GaHg<sub>2</sub>AgTe<sub>4</sub> (I-42m, #121) (-2.25% biaxial strain in the (001) plane) was studied in revPBE0, where its calculated band gap equals 1.14 eV. Within HSE06, NaHCl<sub>2</sub> (Pnnm, #58) (+3% uniaxial strain along [010]) is found to have a calculated band gap of 6.83 eV. Sn<sub>2</sub>S<sub>3</sub>Se (P3m1, #156) (+3% biaxial strain in the (0001) plane, other dimensions held) was studied in r²SCAN+rVV10, where its calculated band gap equals 1.15 eV. Within optPBE-vdW, CdZn<sub>3</sub>Hg<sub>2</sub>Mg<sub>2</sub>S<sub>8</sub> (Pm, #6) is found to have a calculated band gap of 0.96 eV. Within rVV10, Pb<sub>4</sub>H<sub>6</sub>Cl<sub>10</sub>Si<sub>4</sub> (P-1, #2) (-2.4% uniaxial strain along [100]) is found to have a calculated band gap of 1.85 eV. Within HSE06, Bi<sub>3</sub>In<sub>3</sub>Au (I4mm, #107) is found to have a calculated band gap of 0.00 eV. In3Ga2As5 (C2) (-1.2% biaxial strain in the (100) plane) was studied in r²SCANh, where its calculated band gap equals 0.87 eV. Mo<sub>8</sub>V (I4/mmm, #139) (+1.6% biaxial strain in the (001) plane) was studied in HSE06, where its calculated band gap equals 0.00 eV. Ag<sub>5</sub>ScAs (P4/mmm, #123) (+1% biaxial strain in the (001) plane) was studied in HSE06, where its calculated band gap equals 0.00 eV. Within HSE06, WMoZr<sub>6</sub>N<sub>12</sub> (Cm, #8) (+1% uniaxial strain along [010]) is found to have a calculated band gap of 2.48 eV. Within HSE06, double perovskite PtNiLa<sub>2</sub>O<sub>6</sub> (spins alternating (001) planes) is found to have a calculated band gap of 3.35 eV. Within HSE12, Al<sub>3</sub>Cu<sub>2</sub>Pd (P4/mmm, #123) (+1.6% biaxial strain in the (001) plane) is found to have a calculated band gap of 0.00 eV. Within HSE06+D3(BJ), Al<sub>2</sub>InB<sub>5</sub>N<sub>8</sub> (P3m1, #156) (on the lattice of GaAl2B5N8) is found to have a calculated band gap of 0.00 eV. Sc2S2Te (Immm) was studied in GW (G₀W₀@r²SCAN), where its calculated band gap equals 2.10 eV. Al<sub>6</sub>Ir<sub>3</sub>Co<sub>3</sub>Ta<sub>4</sub> (Fmm2, #42) (Fmm2 order with 75% unlike pairs) was studied in r2SCAN, where its calculated band gap equals 0.00 eV. Cs2CuNiCl6 (P-3m1) (on the lattice of Rb2CuNiCl6) was studied in PBEsol, where its calculated band gap equals 0.00 eV. Ni<sub>2</sub>PtTiGe<sub>2</sub> (P4mm, #99) was studied in HSE06, where its calculated band gap equals 0.00 eV. Within r²SCAN+SOC, SnCrO<sub>2</sub> (P6<sub>3</sub>/mmc, #194) (spins up-down-up-down) is found to have a calculated band gap of 0.00 eV. Within HSE06, Ag<sub>6</sub>SbNbS<sub>8</sub> (P-4m2, #115) is found to have a calculated band gap of 2.61 eV. VNiCo<sub>4</sub>S<sub>8</sub> (R3m, #160) (+1% biaxial strain in the (0001) plane) was studied in PBEsol, where its calculated band gap equals 0.00 eV. V<sub>2</sub>HfTe<sub>4</sub> (Cm, #8) was studied in HSE06, where its calculated band gap equals 0.30 eV. Sn<sub>3</sub>Pd<sub>2</sub> (P-3m1, #164) (on the lattice of Pd2In3) was studied in HSE06, where its calculated band gap equals 0.00 eV. Experimentally, unstrained Nb2O5 (Pbam) has a band gap of 3.35 eV (powder, diffuse reflectance). N-Nb<sub>2</sub>O<sub>5</sub> (+2% biaxial strain in the (001) plane, other dimensions held) was studied in PBEsol, where its calculated band gap equals 1.54 eV. Within WC, VNi<sub>2</sub>AgS<sub>4</sub> (P-42m, #111) is found to have a calculated band gap of 0.00 eV. In the lab, GaCuTe2 (I-42d) shows a band gap of 1.24 eV (300 K, p-type). Within r²SCAN+D3(BJ), GaCuTe<sub>2</sub> (Pm, #6) (-0.8% biaxial strain in the (001) plane) is found to have a calculated band gap of 0.00 eV. Within BLYP, FeNi<sub>3</sub>S<sub>4</sub> (I-42m, #121) is found to have a calculated band gap of 0.00 eV. In the lab, unstrained AlN (2H, P63mc) shows a band gap of 6.2 eV (direct). Within HSEsol, AlN (+4.5% shear strain between [1-100] and [11-20]) is found to have a calculated band gap of 5.56 eV. Within PBEsol, Al<sub>2</sub>CuAgSe<sub>4</sub> (Pmm2, #25) (remark: doubtful: it relaxed to a cell whose proportions differ from the given one's by over 8%) is found to have a calculated band gap of 0.56 eV. Ga<sub>2</sub>IrHf<sub>6</sub> (P-62m, #189) (at 8 GPa) was studied in TPSS, where its calculated band gap equals 0.00 eV. Sn<sub>2</sub>Hf<sub>2</sub>S<sub>7</sub>Se (P3m1, #156) was studied in HISS, where its calculated band gap equals 1.73 eV. Al<sub>2</sub>Ga<sub>3</sub>N<sub>4</sub>Sb (Cm, #8) (+2% biaxial strain in the (001) plane) was studied in PBEsol, where its calculated band gap equals 0.00 eV. C<sub>4</sub>H<sub>24</sub>Cl<sub>2</sub>N<sub>8</sub>NiO<sub>8</sub>S<sub>4</sub> (P-1, #2) was studied in rVV10, where its calculated band gap equals 1.50 eV.